1. B4P2BiSb (space group P-4m2): DFT (PBEsol) cell volume per atom 14.9 Å³ per atom
2. BaGeAs2O8 (space group C2/m), -2% (001) biaxial strain: DFT (PBEsol) cell volume per atom 13.5 Å³ per atom
3. LiHfIrSi (space group F-43m): r2SCAN meta-GGA cell volume per atom 14.5 Å³ per atom
4. Zn3Se2Te (space group P3m1): PBEsol+U+D4 cell volume per atom 23.8 Å³ per atom
5. Ba2Bi3 (space group Immm), +2% biaxial strain in the (001) plane: HSE06 hybrid DFT cell volume per atom 40.2 Å³ per atom; vs experiment: unstrained Ba2Bi3 (Immm): volume = 38.43 Å³/atom (293 K, diffraction)
6. Pt7Sb (space group Fm-3m): DFT-LDA cell volume per atom 15.5 Å³ per atom
7. BaSi2 (space group I4_1/amd): r2SCAN-L cell volume per atom 25.6 Å³ per atom; vs experiment: BaSi2 (P-3m1): volume = 25.20 Å³/atom (diffraction)
8. Rb2KAu3Sb2 (space group R-3m), at a pressure of 2 GPa: r2SCAN meta-GGA cell volume per atom 30.4 Å³ per atom
9. MgHfIrGa (space group F-43m): DFT (PBEsol) cell volume per atom 16.5 Å³ per atom
10. Mn2AuC (space group C2/m): r2SCAN meta-GGA cell volume per atom 12.2 Å³ per atom
11. InBPAs (space group P3m1): DFT-LDA cell volume per atom 18.6 Å³ per atom
12. WMnCoGa (space group I4/mmm): MACE-MPA-0 (machine-learned potential) cell volume per atom 12.8 Å³ per atom
13. Ti2Si (space group P6_3/mmc): OFR2 cell volume per atom 14.8 Å³ per atom
14. PdAu2In4 (space group R-3m): r2SCAN+rVV10 cell volume per atom 21.9 Å³ per atom
15. NiNbP2 (space group P6_3/mmc): DFT-LDA cell volume per atom 13.6 Å³ per atom; vs experiment: NiNbP2 (Pnma): volume = 13.78 Å³/atom (diffraction)
16. Lu2HfO5 (space group C2/c): DFT (PBEsol) cell volume per atom 13.4 Å³ per atom
17. ZrTi2SSe5 (space group P3m1): rVV10 cell volume per atom 23.1 Å³ per atom
18. LiO (space group P4_2/mnm), +1.6% [100] uniaxial strain: BLYP cell volume per atom 10.2 Å³ per atom; vs experiment: unstrained LiO (P63/mmc): volume = 8.47 Å³/atom (diffraction)
19. Ta2Ti3Ni (space group R-3m): DFT (PBEsol) cell volume per atom 15.7 Å³ per atom
20. Ga3AlSbN3 (space group Pm): r2SCAN meta-GGA cell volume per atom 15.7 Å³ per atom
21. HfGe2TiO8 (space group Cmm2): DFT-LDA cell volume per atom 10.2 Å³ per atom
22. ZnCu2Cl4 (space group I-42m), at 16 GPa: r2SCAN meta-GGA cell volume per atom 16.5 Å³ per atom
23. TiVMo2O6 (space group R3): r2SCAN+D3(BJ)-ATM (remark: doubtful) cell volume per atom 10.7 Å³ per atom
24. ZnCdSn2Sb4 (space group I-4): HSE06 hybrid DFT cell volume per atom 33.3 Å³ per atom